| Formula | Space group | System | Functional | Remark | Result | lab value |
|---|---|---|---|---|---|---|
| Sr2MnO4 | I4/mmm | - | GGA-PBEsol | not the ground state | maximum local spin moment 2.593 μB | ordered moment 2.42 μB (K2NiF4 type, for Mn, along c, neutron diffraction) |
| Cd3SSeTe | P3m1 | -1.5% (0001) biaxial strain | DFT-LDA | - | atomic volume 27.2 A^3/atom | - |
| ZrTi3O8 | Cmmm | -1.6% biaxial strain in the (010) plane | GFN1-xTB (tight binding) | - | atomic volume 9.5 A^3/atom | - |
| Au | Fm-3m | at 8 GPa | TPSS | - | atomic volume 16.7 A^3/atom | Au (Fm-3m) at ambient pressure: volume 16.88 Å³/atom (293 K, diffraction) |
| GeSi4C5 | R3m | - | PET-OMAD-S (machine-learned potential) | - | shear modulus (VRH average) 168.1 GPa; Hill-averaged Young's modulus 396.5 GPa; elastic stiffness coefficient c11 451.8 GPa; elastic stiffness coefficient c12 108.3 GPa; elastic stiffness coefficient c13 56.99 GPa; elastic stiffness coefficient c33 507.9 GPa | - |
| Y2VCrO6 | P4/mmm | - | TPSS | - | density of electronic states g(E) within roughly 0.2 eV on either side of the Fermi level 0.299 states/eV per atom; spin polarization around the Fermi energy 50.13 %; maximum local spin moment 2.603 μB | - |
| CuRu2P2I2 | F-43m | - | RPBE | - | density of electronic states g(E) within roughly 0.4 eV on either side of the Fermi level 0.434 states/eV per atom | - |
| CdSiSb2 | R3m | - | DFT-LDA | - | atomic volume 29.9 A^3/atom | - |
| Janus SnSSe | P3m1 | - | rev-vdW-DF2 | - | shear modulus (VRH average) 19.66 GPa; Hill-averaged Young's modulus 49.46 GPa; elastic stiffness coefficient c11 105.4 GPa; elastic stiffness coefficient c12 29.36 GPa; elastic stiffness coefficient c13 17.90 GPa | - |
| HfTaCN | P3m1 | - | GGA-PBEsol | - | density of electronic states g(E) within roughly 0.2 eV on either side of the Fermi level 0.197 states/eV per atom; average Fermi velocity 5.293 10⁵ m/s | - |
| NiAg2Hg | C2/m | - | GGA-PBE | - | shortest Hg–neighbor distance in the first coordination shell 2.800 Å; longest Hg bond length in the first coordination shell 3.018 Å | - |
| cubic perovskite yttrium orthoaluminate | Pm-3m | under 5 GPa | MACE-MPA-0+D3(BJ) (machine-learned potential) | - | atomic volume 9.8 A^3/atom | YAlO3 (P63/mmc) at ambient pressure: volume 12.34 Å³/atom (diffraction) |
| TiNbCu4 | F-43m | - | GGA-PBE | - | density of electronic states g(E) within roughly 0.2 eV on either side of the Fermi level 1.661 states/eV per atom | - |
| ScMn2AlAs | I4mm | FM spin arrangement | DFT-LDA | - | density of electronic states g(E) within roughly 0.4 eV on either side of the Fermi level 0.737 states/eV per atom; spin polarization around the Fermi energy 14.92 %; maximum local spin moment 1.785 μB | - |
| ScTaIn2As2 | F222 | +1.5% (001) biaxial strain | SevenNet-l3i5 (machine-learned potential) | - | atomic volume 20.0 A^3/atom | - |
| Sr3Mo2O9 | R-3c | - | PET-OMat-S (machine-learned potential) | - | atomic volume 13.7 A^3/atom | - |
| Y2SrTiO6 | R32 | - | PW91 | doubtful | direction-averaged hole mass m_h (harmonic mean) 2.275 m0 | - |
| NaAs | P4/mmm | - | GGA-PBEsol | - | minimum optical phonon frequency ω_min at the Γ point (imaginary modes negative) 138.3 cm-1 | - |
| SnMgSTe | R3m | -0.5% (0001) biaxial strain | HSE06@PBE | - | computed bandgap 0.45 eV | - |
| MnTi2SnO6 | R3 | +2% biaxial strain in the (0001) plane | DFT-LDA | - | maximum local spin moment 4.715 μB | - |
| Pd (palladium) | - | - | DFT-LDA | - | atomic volume 14.1 A^3/atom | volume 14.75 Å³/atom (diffraction) |
| Sc4MnRu6Ge6 | Im-3m | - | GGA-PBE | - | formation enthalpy -0.56 eV atom⁻¹ | - |
| AgF (silver(I) fluoride) | Pm-3m | -2% (001) biaxial strain | SCAN | - | strain energy 4.370 meV/atom; avg. in-plane stress (+ = tension) -2.187 GPa | - |
| CuInSn2O6 | Pmm2 | - | GGA-PBEsol | - | lattice parameter a 3.432 Å; unit-cell parameter b 7.926 Å; c lattice constant 5.106 Å; density ρ 6.120 g/cm3; nearest-neighbor distance averaged over all atoms 2.006 Å | - |
| InAs (indium arsenide) | - | - | GGA-PBEsol | - | bulk modulus B 56 GPa | bulk modulus 60 GPa (zincblende) |
| SrBiO2I | Cmcm | +0.5% (010) biaxial strain | GGA-PBEsol | - | strain energy 0.337 meV/atom; avg. in-plane stress (+ = tension) 0.567 GPa | - |
| K3NaCuCl6 | R-3m | - | GGA-PBEsol | - | atomic volume 27.6 A^3/atom | - |
| RuFe3Sn4 | R3 | - | PET-OMat-S (machine-learned potential) | - | shear modulus (VRH average) 39.18 GPa; Hill-averaged Young's modulus 101.4 GPa; elastic stiffness coefficient c11 144.6 GPa; elastic stiffness coefficient c12 80.42 GPa; elastic stiffness coefficient c13 33.13 GPa; elastic stiffness coefficient c33 156.7 GPa | - |
| Ge2Sc2S2Te3 | Cm | under 6 GPa | WC | doubtful: the gap is so narrow that the bands may be inverted | direction-averaged hole mass m_h (harmonic mean) 0.379 m0 | - |
| rock-salt calcium selenide | - | - | revPBE | without LO-TO splitting | ω_max(Γ) 160 cm-1 | highest zone-centre phonon 168 cm⁻¹ (single crystal, infrared reflection) |
| Zn2SnGeO6 | R3 | - | SevenNet-l3i5 (machine-learned potential) | - | atomic volume 10.9 A^3/atom | - |
| Cd4S2TeSe | P1 | - | r²SCAN | - | computed bandgap 0.95 eV | - |